Calculated properties

optB88-vdW run on Ti2CS (space group P6_3/mmc) finished: formation energy = -1.38 eV atom⁻¹
PBEsol run on Cs (space group Im-3m) finished: atomic volume = 108.3 A^3/atom; vs measured: volume = 110.45 Å³/atom (5 K, diffraction)
RPBE run on Ni3P (space group I-4) finished: lattice parameter along the a axis = 9.026 angstrom, unit-cell parameter c = 4.420 angstrom; vs measured: a = 8.954, c = 4.386 Å (tI32)
HSEsol run on alpha-NaVO3 finished: formation energy = -2.41 eV atom⁻¹; vs measured: formation enthalpy = -2.373 eV/atom (monoclinic, 298 K)
rev-vdW-DF2 run on chalcopyrite CuGaTe2 finished: atomic volume = 27.8 A^3/atom
vdW-DF3-opt2 run on La2O2Te (space group I4/mmm) finished: atomic volume = 21.9 A^3/atom; vs measured: volume = 22.26 Å³/atom (diffraction)
RPBE run on cubic KZnF3 finished: atomic volume = 14.9 A^3/atom; vs measured: volume = 13.29 Å³/atom (diffraction)
B3LYP run on tetragonal SrWO4 finished: optical permittivity ε_opt = 3.15
HSE06+D3 run on lanthanum orthoferrite (LaFeO3) finished: calculated energy gap = 3.64 eV
r2SCAN+D4 run on cubic BaSnO3 finished: lattice parameter along the a axis = 4.123 angstrom; vs measured: a = 4.117 Å (cubic)
PBE run on KCu4AsS4 (space group P2_1) finished: lattice parameter along the a axis = 6.580 angstrom, b-axis length = 6.458 angstrom, unit-cell parameter c = 9.682 angstrom, angle β between lattice vectors a and c = 103.20 °
HSEsol run on Na2In2GeSe6 (space group Cc) finished: formation energy = -0.80 eV atom⁻¹
HSE06 run on BeTe (space group F-43m) finished: calculated direct band gap = 4.47 eV; vs measured: smallest direct gap = 4.1 eV (298 K)
optB86b-vdW run on FeI2 (space group P-3m1) finished: lattice parameter along the a axis = 3.958 angstrom, unit-cell parameter c = 6.651 angstrom; vs measured: a = 4.04, c = 6.74 Å (CdI2 type)
PBE run on L12 ScPt3 (space group Pm-3m) finished: formation energy = -1.05 eV atom⁻¹; vs measured: formation enthalpy = -380 kJ/mol, or -0.98 eV/atom
revPBE+D3 run on BaZnF4 (space group Cmc2_1) finished: lattice parameter along the a axis = 4.245 angstrom, b-axis length = 14.883 angstrom, unit-cell parameter c = 5.936 angstrom; vs measured: a = 4.191, b = 14.528, c = 5.837 Å (100 K, diffraction, on the paper's own axes)
r2SCAN+D3 run on monoclinic double perovskite Sr2InNbO6 finished: static relative permittivity = 23.8; vs measured: Sr2InNbO6 (phase not stated): static permittivity = 26 (ceramic, microwave frequency)
r2SCANh run on Na2CdGe2Se6 (space group Cc), r2SCAN+rVV10 optimized structure finished: calculated energy gap = 2.50 eV
BLYP run on stibnite-type Bi2S3 (remark: it relaxed far from the starting structure) finished: optical permittivity ε_opt = 8.65; vs measured: electronic permittivity = 10.9 (orthorhombic)
r2SCAN+D4 run on marcasite-type RuSb2 finished: atomic volume = 21.3 A^3/atom; vs measured: volume = 21.05 Å³/atom (diffraction)
LAK run on cubic Laves phase LaAl2 (space group Fd-3m) finished: atomic volume = 22.9 A^3/atom
DD-RSH-CAM with spin-orbit coupling run on K2Sn2S5 (space group C2/c), r2SCAN+rVV10 optimized structure finished: calculated direct band gap = 3.24 eV
PBE run on CsCuS6 (space group P-1) finished: formation energy = -0.33 eV atom⁻¹
r2SCAN0 run on Heusler Ru2MnSi finished: atomic volume = 12.7 A^3/atom